Computed values

compound	space group	case	theory	remark	result	experimental value
orthorhombic Mg2La3Ga	Cmmm, #65	-	r2SCAN	-	theoretical band gap Eg 0.00 eV	-
HfO2	Pca21	+2% biaxial strain in the (100) plane	PBEsol	-	mean atomic volume 11.3 Å3/atom	unstrained HfO2 (P21/c): volume 11.53 Å³/atom (diffraction)
monoclinic BaTa2O6 (barium metatantalate)	C2/m, #12	-	PET-OMAD-S (machine-learned potential)	without LO-TO splitting	highest Γ-point phonon frequency 831 cm^-1	-
orthorhombic CsRbPdH4	Pmmm, #47	-	N12	-	polycrystalline shear modulus in the Voigt-Reuss-Hill approximation 7.66 GPa; isotropic Young's modulus in the Voigt–Reuss–Hill (VRH) scheme 19.08 GPa; Poisson's ratio (Hill) 0.246; polycrystalline P-wave velocity 2.569 km/s; polycrystalline transverse sound velocity 1.491 km/s	-
tetragonal Cs2POF5	I4mm, #107	-	PBEsol	-	C33 28.04 GPa; C44 7.09 GPa; Poisson's ratio (Hill) 0.340; polycrystalline P-wave velocity 2.669 km/s; polycrystalline transverse sound velocity 1.313 km/s; Debye temperature ΘD from the average sound velocity 163.6 K	-
CdAlSbSe	R3m	-2% biaxial strain in the (0001) plane	PBEsol+D3(BJ)	-	mean atomic volume 26.8 Å3/atom	-
IrZn6	Fm-3m	-	PET-MAD-S 1.6 (machine-learned potential)	-	polycrystalline P-wave velocity 4.555 km/s; polycrystalline transverse sound velocity 2.452 km/s; Debye temperature ΘD from the average sound velocity 331.4 K	-
rhombohedral NaLa2TaS6	R3, #146	-	r²SCAN+D3(BJ)-ATM	-	mh* (harmonic average over directions) 0.766 m₀	-